1. anatase-type SnO2 in I41/amd, -1% uniaxial strain along [110]: DFT (LDA) computed band gap 1.44 eV [lab value: unstrained SnO2 (phase not stated): band gap = 3.6 eV (bulk, approximate)]
2. strontium iron oxide (Sr3Fe2O5) in Immm: DFT-r2SCAN D(E) averaged from about 0.2 eV below to about 0.2 eV above EF 0.248 states/eV per atom, spin polarization ratio near the Fermi energy -43.90 %, largest on-site spin moment 2.901 μ_B [lab value: ordered moment = 2.76 μB (for Fe, at 1.4 K, by neutron diffraction, on a powder)]
3. TiSiC2 in R3m: PET-OMat-S (machine-learned potential) K0 172 GPa
4. C14 NbCo2 in P63/mmc: TPSS total magnetic moment per atom 0.45 μ_B/atom
5. γ-HMnO2 in P21/c, P = 4 GPa: DFT-HSE06 computed band gap 3.04 eV
6. AgInSe2 in P4/nmm, +1.5% biaxial strain in the (001) plane: PET-OMAD-S (machine-learned potential) V/N 22.2 Å^3/atom [lab value: unstrained AgInSe2 (I-42d): volume = 27.27 Å³/atom (diffraction)]
7. cadmium zinc sulfide (CdZn3S4) in P3m1, +3% (0001) biaxial strain: PBE0@PBE computed band gap 3.30 eV [lab value: Cd0.25Zn0.75S (alloy, P63mc): band gap = 3.2 eV (film, optical absorption)]
8. Ti4MoCN4 in Imm2: SevenNet-0 (machine-learned potential) (remark: without LO-TO splitting) highest phonon wavenumber at q = 0 (without LO–TO splitting) 538 cm^-1
9. Pd2NiSn in Pmmn: DFT-PBEsol D(E) averaged from about 0.2 eV below to about 0.2 eV above EF 0.498 states/eV per atom
10. Pb2TeS in P4/mmm: DFT-PBE K0 44 GPa
11. lanthanum gold gallium antimonide (La2Au4GaSb) in R-3m: PET-MAD-S 1.6 (machine-learned potential) (remark: without LO-TO splitting) highest phonon wavenumber at q = 0 (without LO–TO splitting) 147 cm^-1
12. Ruddlesden–Popper Li2SrNb2O7 in I4/mmm, -1% (001) biaxial strain: DFT-PBEsol V/N 11.6 Å^3/atom [lab value: unstrained Li2SrNb2O7 (I4/mmm): volume = 11.76 Å³/atom (diffraction)]
13. intermetallic AuAg3 in Cmmm: rSCAN D(E) averaged from about 0.2 eV below to about 0.2 eV above EF 0.258 states/eV per atom
14. V3Sb2Se3 in P-62m, ε_[0001] = -1.2%, uniaxial: DFT-PBEsol D(E) averaged from about 0.2 eV below to about 0.2 eV above EF 0.751 states/eV per atom, spin polarization ratio near the Fermi energy 50.81 %, largest on-site spin moment 1.243 μ_B, E(ε) − E(0) 0.517 meV/atom, uniaxial stress (tension positive) -0.859 GPa
15. GaP, sheet, on the lattice of InP: DFT-r2SCAN (remark: doubtful) work function φ 5.95 eV
16. Cd2AsCl in R-3m: PBE+D3(BJ) D(E) averaged from about 0.2 eV below to about 0.2 eV above EF 0.207 states/eV per atom, mean carrier speed at the Fermi energy 5.598 10⁵ m/s
17. defect chalcopyrite HgGa2Se4 in I-4, ε_biax = -3% in the (110) plane, all other strains zero: GLLB-SC orientationally averaged effective hole mass (harmonic average) 0.277 mₑ
18. GeBi2SeTe3, two-dimensional (2D) nanosheet: rev-vdW-DF2 (remark: doubtful) ionization potential 6.01 eV
19. Cu2O in Pn-3m: DFT-r2SCAN V/N 12.9 Å^3/atom [lab value: volume = 12.96 Å³/atom (diffraction)]
20. rutile NiF2 in P42/mnm: DFT-PBE largest on-site spin moment 1.615 μ_B [lab value: ordered moment = 2 μB (rutile, for Ni)]
21. B2 NaCl: PW91 computed band gap 4.08 eV [lab value: NaCl (NaCl structure, Fm-3m): band gap = 8.5 eV (approximate value)]
22. intermetallic Fe4Co3Pd in Im-3m, ε_[111] = +3%, uniaxial: EAM (force field) V/N 12.0 Å^3/atom
23. Ni in Fm-3m, spins ferromagnetic: DFT (LDA) total magnetic moment per atom 0.64 μ_B/atom [lab value: Ni (Fm-3m): saturation moment per atom = 0.606 μB (extrapolated to 0 K)]
24. hafnium niobium titanium oxide (HfNbTi2O8) in Pm: RPBE largest on-site spin moment 0.296 μ_B
25. strontium lanthanum iron oxide (SrLaFeO4) in Cmcm: DFT-r2SCAN largest on-site spin moment 3.970 μ_B [lab value: SrLaFeO4 (K2NiF4 type, I4/mmm): ordered moment = 4.96 μB (single crystal, for Fe)]
26. hafnium carbide (HfC) in Fm-3m, cell parameters taken from HfN: DFT-PBE nearest-neighbor distance averaged over all atoms 2.267 angstrom, mean C-site bond distance (CN = 6) 2.267 angstrom
27. Co2FeAl in Fm-3m: DFT-PBEsol (remark: doubtful) D(E) averaged from about 0.2 eV below to about 0.2 eV above EF 0.279 states/eV per atom, spin polarization ratio near the Fermi energy 56.82 %
28. orthorhombic LaTaO4, -3.6% (001) biaxial strain: MACE-MPA-0 (machine-learned potential) V/N 13.7 Å^3/atom [lab value: unstrained LaTaO4 (Cmc21): volume = 13.61 Å³/atom (diffraction)]
29. silver bismuth oxide (AgBiO2) in R-3m: DFT-PBE (remark: without LO-TO splitting) highest phonon wavenumber at q = 0 (without LO–TO splitting) 523 cm^-1
30. 4H-SiC in P63mc: GW (G₀W₀@PBEsol) computed band gap 3.13 eV [lab value: band gap = 3.2 eV (4H, indirect)]
31. tantalum oxide (Ta2O5) in Pmmn, ε_biax = +3% in the (100) plane, all other strains zero: DFT-PBEsol computed lowest direct bandgap 3.000 eV [lab value: unstrained Ta2O5 (Amm2): band gap = 4.0 eV (powder, diffuse reflectance)]
32. TaNbO5 in Cm, -2.25% biaxial strain in the (001) plane, other dimensions held: DFT-r2SCAN computed lowest direct bandgap 3.612 eV